Au-In compound AuIn in Pnma, No. 62, under uniaxial strain of +1.2% in the [100] direction | r2SCAN | mean atomic volume: 21.3 Å^3/atom
lead manganese tungsten oxide (Pb2MnWO6) in Fm-3m, No. 225 | CHGNet 0.3.0 (machine-learned potential) | mean atomic volume: 13.8 Å^3/atom
gadolinium hydride (GdH3) in P6_3/mmc, No. 194, -2% isotropic strain within the (0001) plane | PBEsol | mean atomic volume: 9.3 Å^3/atom [experiment: unstrained GdH3 (P-3c1): volume 10.13 Å³/atom (diffraction)]
strontium bismuth oxide (Sr3Bi2O8) in R-3m, No. 166 | HSE06 | mean atomic volume: 17.0 Å^3/atom
orthorhombic LaTiO3 in Pnma | PBEsol | mean atomic volume: 12.1 Å^3/atom [experiment: volume 12.52 Å³/atom (diffraction)]
Sr12Si3GeO4 in Pm, No. 6 | PET-OMat-S (machine-learned potential) | mean atomic volume: 26.2 Å^3/atom
Cd2MgSSe2 in Imm2, No. 44 | r2SCAN | mean atomic volume: 26.7 Å^3/atom
C4H21NO6 in P2_1/m, No. 11, under 1 GPa | rVV10 (remark: doubtful: two programs disagree under rVV10) | mean atomic volume: 7.3 Å^3/atom [experiment: C4H21NO6 (P21/m) at ambient pressure: volume 8.33 Å³/atom (150 K, diffraction)]
Na3Ba3Sb2Bi in P-62m, No. 189 | HSE06 | mean atomic volume: 35.9 Å^3/atom
calcium magnesium germanide (CaMgGe) in P-62m, No. 189, under uniaxial strain of +1.6% in the [0001] direction | r2SCAN | mean atomic volume: 23.2 Å^3/atom
SnAs4Se7 in P-3m1, No. 164, under uniaxial strain of +1.2% in the [11-20] direction | rev-vdW-DF2 | mean atomic volume: 23.7 Å^3/atom
niobium silicide (Nb3Si2) in P4/mbm, No. 127, -3% isotropic strain within the (110) plane | PET-OMat-S (machine-learned potential) | mean atomic volume: 15.5 Å^3/atom
high quartz (SiO2) | non-SCC DFTB (tight binding) | mean atomic volume: 13.0 Å^3/atom [experiment: volume 13.23 Å³/atom (diffraction)]
barium manganese arsenide (BaMn2As2) in I4/mmm, No. 139, -2% isotropic strain within the (100) plane | PBEsol | mean atomic volume: 20.3 Å^3/atom
calcium aluminum sulfide (CaAl2S4) in I422, No. 97, under uniaxial strain of -1.6% in the [100] direction | r2SCAN | mean atomic volume: 21.9 Å^3/atom
W2GePt3 in Cm | PET-OMAD-S (machine-learned potential) | mean atomic volume: 15.0 Å^3/atom